DFT results

AM05 run on monoclinic CoPd6PtSi8 in #6, fixed CoPtNi6Si8 cell finished: density of states within about 0.4 eV of the Fermi energy = 0.209 states/eV per atom
HSE06 run on orthorhombic Au3Zr in #59, under biaxial strain of +3% in the (010) plane finished: theoretical energy band gap = 0.00 eV
rev-vdW-DF2 run on 1T-CrTe2 in #164 finished: theoretical energy band gap = 0.00 eV
r2SCAN run on monoclinic Mo5Nb2 in #12, under biaxial strain of -1.5% in the (001) plane finished: cell volume per atom = 15.9 Å^3/atom
PBEsol run on orthorhombic AlNi2Pt3 in #65 finished: cell volume per atom = 13.2 Å^3/atom
HSE06 run on tetragonal AgAl3Pr in #107, under biaxial strain of +0.75% in the (100) plane finished: net spin moment = 0.42 μB per atom
r2SCAN+D3(BJ) run on trigonal Mo3S2Se4Te2Ti in #156 finished: lattice parameter along the a axis = 3.310 Å, lattice constant c = 26.61 Å, theoretical density = 6.387 g cm⁻³, average nearest-neighbor distance = 2.566 Å
BEEF-vdW run on tetragonal CrCs2F2I4 in #139 finished: theoretical energy band gap = 0.00 eV
r2SCAN run on monoclinic Al7Co2Ru2 in #12 finished: Ru-site bond length averaged over the 11 nearest neighbours = 2.608 Å
SevenNet-l3i5 (machine-learned potential) run on TiNbNi2Zn2 in P-3m1, +0.75% biaxial strain in the (0001) plane finished: cell volume per atom = 14.1 Å^3/atom
optB88-vdW run on orthorhombic Ir2Ti in #65 finished: density of states within about 0.2 eV of the Fermi energy = 0.642 states/eV per atom
r2SCAN run on Hf3Nb3Ge2Si in P-62m finished: theoretical density = 10.14 g cm⁻³, average nearest-neighbor distance = 2.693 Å, lattice parameter along the a axis = 7.139 Å, lattice constant c = 3.662 Å, Hf-site bond length averaged over the 12 nearest neighbours = 2.961 Å
r2SCAN run on VRu2MoN4 in P3m1 finished: cell volume per atom = 9.8 Å^3/atom
PET-OMat-S (machine-learned potential) run on cubic CoTa in #221, under biaxial strain of -2% in the (001) plane (remark: not the ground state) finished: cell volume per atom = 14.4 Å^3/atom
PET-OMat-S (machine-learned potential) run on rhombohedral AgCu5 in #155 finished: G_Hill = 36.07 GPa, Young's modulus E in the Hill approximation = 99.08 GPa, elastic stiffness coefficient c11 = 179.3 GPa, elastic stiffness coefficient c12 = 119.5 GPa, elastic stiffness coefficient c13 = 90.79 GPa, elastic stiffness coefficient c33 = 213.2 GPa
HSE06+D3 run on rhombohedral In2Se4Zn in #160, under biaxial strain of +3% in the (0001) plane finished: theoretical min. direct gap = 0.725 eV, E(ε) − E(0) = 15.15 meV per atom, ⟨σ_∥⟩ (tension positive) = 2.999 GPa; vs experimental value: unstrained In2Se4Zn (alloy, I-42m): smallest direct gap = 1.82 eV